Simulation summary

Compound	Symmetry	Case	Theory	Remark	Result	expt.
Hf2Ge8TaMoF32	P-1, No. 2	-	r2SCAN+rVV10	the magnetic order is undecided	net magnetic moment 0.07 μB/atom	-
(1 1 6) SmTc2Si2 surface	I4/mmm, No. 139	-	r2SCAN	-	work function 4.04 eV	-
ScZr2Rh2	I4/mmm, No. 139	-	r2SCAN	-	density 7.90 g/cm³; energy above competing phases 0 meV/atom; cohesive energy 6.04 eV/atom; states at Fermi level 0.54 per eV per atom	-
AlW3N6	P63/mcm	(11-24) surface	r2SCAN	-	work function 5.77 eV	-
SrBi2O4	C2/m, No. 12	-	PET-MAD corrected by r2SCAN+U, by classical dynamics	-	activation energy of O's diffusion with 2% of its sites empty, in dynamics under a potential corrected by DFT 1.18 eV; log ionic conductivity of O (or its upper limit) at 1200 K with 2% of its sites empty -0.27 log₁₀ of S/cm	-
Chevrel-phase SnMo6S8	-	-	HSE06	-	calculated band gap 0.00 eV	band gap 0 eV (a metal, no gap)
ScW2Mo	F-43m	(331) surface	r2SCAN	-	surface energy 2.48 J/m2	-
MgTiCu	P4/nmm, No. 129	-	r2SCAN	-	density 4.60 g/cm³; energy above competing phases 0 meV/atom; cohesive energy 3.53 eV/atom; states at Fermi level 0.35 per eV per atom	-
K2Ge2SiO7	P-421m	(001) surface	r2SCAN+rVV10	-	ionization energy 3.91 eV	-
Sr3GeSe	Pnma, No. 62	-	HSE06	-	calculated band gap 0.64 eV	-
Zr3Re2OsSi2B	Amm2	(131) surface	r2SCAN	-	surface energy 2.62 J/m2	-
La3Sb2Se3	P4/nmm, No. 129	-	PBEsol	-	formation energy -1.66 eV/atom	-
YFe3Ge2	P6/mmm, No. 191	-	r2SCAN	-	net magnetic moment 0.00 μB/atom	-
ThOs2P2	C2/c, No. 15	-	r2SCAN	-	density 12.04 g/cm³; energy above competing phases 181 meV/atom; cohesive energy 6.53 eV/atom; states at Fermi level 0.36 per eV per atom	-
La11Al12O35	Amm2, No. 38	neutral oxygen vacancy (V_O)	r2SCAN	-	change of the net moment by a vacancy 0.00 μB	-
Ra3GaN3	Cmce, No. 64	-	r2SCAN	-	density 8.55 g/cm³; energy above competing phases 141 meV/atom; cohesive energy 3.47 eV/atom	-
HfV4O12	R-3, No. 148	-	HSE06	-	volume 16.3 Å³/atom	-
Ag4PbMg13In2Te20	P1	neutral Ag vacancy	r2SCAN+rVV10	-	change of the net moment by a vacancy 0.00 μB	-
Ba10Ni5Ta4O30	R-3m	(0001) surface, no spin	r2SCAN+U	-	surface energy 0.74 J/m2	-
BeGeO3	R-3c, No. 167	-	HSE06	-	calculated band gap 5.23 eV	-
CrVO4-type InPO4	-	-	HSE06	-	volume 12.3 Å³/atom	volume 11.75 Å³/atom (diffraction)
NbFe2Ni8Ga5	P4/mmm	-	r2SCAN	-	volume 12.1 Å³/atom	-
Sc6Ti20WC26	Imm2, No. 44	interstitial hydrogen (H_i)	r2SCAN	-	binding energy of one added H atom 1.61 eV; volume that one added H atom takes up -0.6 Å³; change of the cell's net moment with one H atom added -1.02 μB	-
Hf2CrCo3	R-3m, No. 166	-	r2SCAN	-	calculated band gap 0.00 eV	-